Pr₂BiO₂ (space group I4/mmm); PBEsol; a-axis lattice constant: 3.944 Å; cell length c: 13.23 Å; calculated density: 8.431 g/cc; mean nearest-neighbour (NN) spacing: 2.536 Å; minimum interatomic distance: 2.291 Å; vs experiment: a = 4.014 Å (powder)
Zr₄PtCu (space group P4/mmm); r2SCAN; a-axis lattice constant: 3.308 Å; cell length c: 10.83 Å
La3CoBi (space group I4/mcm), Sn substituting for Bi, 1 in 6; r2SCAN; a-axis lattice constant: 7.579 Å; cell length c: 10.52 Å; mean dopant–neighbour distance over the 12 closest atoms: 3.741 Å; change in cell volume per atom: -0.258 %
CsRu₂As₂ (space group I4/mmm); r2SCAN; a-axis lattice constant: 4.064 Å; cell length c: 14.75 Å; calculated density: 6.610 g/cc; mean nearest-neighbour (NN) spacing: 2.681 Å; minimum interatomic distance: 2.419 Å
AgAlSnSe₄ (space group Imma); r2SCAN; a-axis lattice constant: 7.698 Å; lattice constant b: 7.950 Å; cell length c: 11.02 Å; calculated density: 5.609 g/cc; mean nearest-neighbour (NN) spacing: 2.602 Å; mean nearest-neighbour (NN) distance of silver for a coordination number of 4: 2.597 Å
Hf₂Zr₂C₃ (space group P1̄), substitutional B impurity at the C site (next to 3 Hf and 3 Zr), 1 in 12; r2SCAN; a-axis lattice constant: 3.325 Å; lattice constant b: 5.711 Å; cell length c: 5.756 Å; mean dopant–neighbour distance over the 6 closest atoms: 2.353 Å; change in cell volume per atom: 0.863 %
CsCr₅S₈ (space group C2/m); r2SCAN (remark: not the ground state); a-axis lattice constant: 18.09 Å; lattice constant b: 3.515 Å; cell length c: 8.857 Å; conventional-cell β: 105.0 deg; vs experiment: a = 17.915, b = 3.464, c = 8.732 Å (diffraction, on the paper's own axes)
MgCuSb (space group Pnma), substitutional Bi impurity at the Sb site, 1 in 16; r2SCAN; a-axis lattice constant: 7.338 Å; lattice constant b: 4.275 Å; cell length c: 7.506 Å; mean dopant–neighbour distance over the 9 closest atoms: 2.933 Å; change in cell volume per atom: 0.476 %
HgZn₂STe₂ (space group Cm); PBEsol; a-axis lattice constant: 7.313 Å; lattice constant b: 4.229 Å; cell length c: 10.47 Å; calculated density: 6.343 g/cc; mean nearest-neighbour (NN) spacing: 2.518 Å; mean nearest-neighbour (NN) distance of tellurium for a coordination number of 4: 2.683 Å
ordered In₀.₅Ga₀.₅As (space group R3), substitutional Si impurity at the Ga site (site 1 of 2), 25% Si; r2SCAN; a-axis lattice constant: 10.24 Å; cell length c: 12.45 Å; mean dopant–neighbour distance over the 4 closest atoms: 2.430 Å; change in cell volume per atom: 0.229 %
LiAuS₂ (space group C2/m), substitutional P impurity at the S site, 12.5% P; PBEsol; a-axis lattice constant: 7.751 Å; lattice constant b: 3.580 Å; cell length c: 6.304 Å; mean dopant–neighbour distance over the 5 closest atoms: 2.595 Å; change in cell volume per atom: -0.075 %
CaMn2NP (space group Cmcm); r2SCAN; a-axis lattice constant: 3.591 Å; lattice constant b: 10.96 Å; cell length c: 6.931 Å; calculated density: 4.747 g/cc; mean nearest-neighbour (NN) spacing: 2.102 Å; minimum interatomic distance: 1.874 Å
ordered In₀.₁Al₀.₉Sb (space group P1), substitutional Mg impurity at the Al site (site 9 of 9), 1 in 18; r2SCAN; a-axis lattice constant: 4.388 Å; lattice constant b: 7.653 Å; cell length c: 18.16 Å; mean dopant–neighbour distance over the 4 closest atoms: 2.754 Å; change in cell volume per atom: 0.685 %
La₂Rh₃AuGa₄ (space group P4̄m2); r2SCAN; a-axis lattice constant: 4.315 Å; cell length c: 10.36 Å
A15 Nb₃Rh, substitutional W impurity at the Nb site, 1 in 24; r2SCAN; a-axis lattice constant: 5.141 Å; mean dopant–neighbour distance over the 14 closest atoms: 2.970 Å; change in cell volume per atom: -0.466 %
LaAgZn₂ (space group Pnma); r2SCAN; a-axis lattice constant: 7.075 Å; lattice constant b: 4.537 Å; cell length c: 10.38 Å; calculated density: 7.527 g/cc; mean nearest-neighbour (NN) spacing: 2.761 Å; minimum interatomic distance: 2.624 Å